WTa3S7Se (space group P3m1, trigonal) / PBE+D3(BJ) / computed Eg 0.0 eV
hafnium titanate (space group Pc, monoclinic) / WC / computed Eg 2.8 eV; vs measured: HfTiO4 (orthorhombic, Pbcn): optical gap 3.42 eV (film, annealed, indirect allowed transition, XPS Hf:Ti 0.38:0.62, optical absorption)
strontium titanium tin oxide (Sr2TiSnO6) (space group I4/m, tetragonal) / r²SCAN+rVV10 / computed Eg 3.7 eV
Cd3ZnSe4 (space group P21) / HSE06@PBE / computed Eg 1.5 eV
Zn2ScAl3O8 (space group R-3m), +1.6% biaxial strain in the (0001) plane, other dimensions held / HSE06 / computed Eg 5.3 eV
gallium arsenide / HSE06@PBE / computed Eg 1.3 eV; vs measured: band gap 1.43 eV (bulk)
CuAlTi2O6 (space group R3), -1.5% biaxial strain in the (0001) plane / HSE06 / computed Eg 2.2 eV
PZT 50/50 (space group R3m, rhombohedral) / r²SCAN / computed Eg 3.0 eV
molybdenum indium telluride (Mo3InTe3) (space group P63/m, hexagonal) / LDA / computed Eg 0.0 eV; vs measured: band gap 0 eV (a metal, no gap)
trigonal BaSi2 (space group P-3m1), +4.5% shear strain between [11-20] and [0001] / r²SCAN / computed Eg 0.0 eV; vs measured: unstrained BaSi2 (Pnma): band gap 1.24 eV (diffuse reflectance)
MgZn2PAs (space group P3m1), on the lattice of MgCd2PAs / LDA (remark: doubtful: the gap is so narrow that the bands may be crossed or inverted) / computed Eg 0.0 eV
zirconium molybdenum sulfide (ZrMoS4), ultrathin sheet, isotropic in-plane strain of +0.5% / GGA-PBE (remark: doubtful: so small a gap may close between the k-points) / computed Eg 0.0 eV
B2 sodium chloride / HSE06@PBE / computed Eg 5.2 eV; vs measured: NaCl (Fm-3m): band gap 8.7 eV (single crystal, direct)
Sr2Zr2OSe5 (space group Amm2, orthorhombic), at 4.5 gigapascals / rVV10 / computed Eg 0.0 eV
titanium tin selenide (TiSnSe) (space group P3m1, trigonal) / r²SCAN / computed Eg 0.0 eV
hafnium titanium zirconium oxide (HfTiZr2O8) (space group I-42m, tetragonal), ε_biax = +0.75% in the (001) plane / GGA-PBEsol / computed Eg 3.4 eV
Cs2PbF6 (space group Fm-3m), on the lattice of Cs2GeF6 / HSE06@PBE / computed Eg 5.5 eV
NaHgP (space group P63mc) / HSEsol / computed Eg 0.0 eV
Hg2ZnS2Se (space group P3m1, trigonal), constrained to the Cd2ZnS2Se lattice / HSE06 / computed Eg 0.5 eV
manganese aluminum carbide (Mn3AlC) (space group Pm-3m, cubic), at 2.5 gigapascals / r²SCAN / computed Eg 0.0 eV
TiMo6Al intermetallic (space group Pm-3, cubic), +3% axial strain in the [111] direction / RPBE / computed Eg 0.0 eV
GeSn5N8 (space group Pm, monoclinic) / HSE06@PBE / computed Eg 1.2 eV
Hf2Au (space group I4/mmm), +4.5% biaxial strain in the (001) plane / r²SCAN / computed Eg 0.0 eV
ilmenite-type sodium bismuthate, at 3 gigapascals / GGA-PBEsol / computed Eg 1.2 eV; vs measured: NaBiO3 (R-3) at ambient pressure: optical gap 2.6 eV (at an unstated temperature)
ruthenium cobalt iridium silicide (RuCo2IrSi8) (space group Pmmm, orthorhombic), at 12 gigapascals / GGA-PBEsol / computed Eg 0.0 eV
yttrium indium nitride (Y2InN3) (space group P-3m1, trigonal) / HSE06 / computed Eg 2.4 eV
B1 cesium bromide, -4.5% biaxial strain in (001), no Poisson relaxation / HSE06 / computed Eg 5.6 eV; vs measured: unstrained CsBr (Pm-3m): band gap 7.3 eV
zirconium tin sulfide (ZrSnS4), ultrathin sheet, in-plane uniaxial ε = +2%, ⊥ shortest lattice translation, other dimensions kept constant / LDA (remark: doubtful: the gap is so narrow that the bands may be crossed or inverted) / computed Eg 0.1 eV
platinum diselenide, ultrathin sheet / GGA-PBE / computed Eg 1.4 eV
Ru2GeSi (space group P4/mmm, tetragonal), at 8 gigapascals / r²SCAN / computed Eg 0.0 eV; vs measured: RuSi0.5Ge0.5 (alloy, P213) at ambient pressure: band gap 0.2 eV (electrical transport)
yttrium indium aluminum nitride (Y6InAlN8) (space group C2/m, monoclinic), +0.75% axial strain in the [100] direction / GGA-PBE / computed Eg 0.7 eV
cadmium zinc sulfide (CdZnS2) (space group P3m1, trigonal), constrained to the CdZnSe2 lattice / LDA / computed Eg 0.9 eV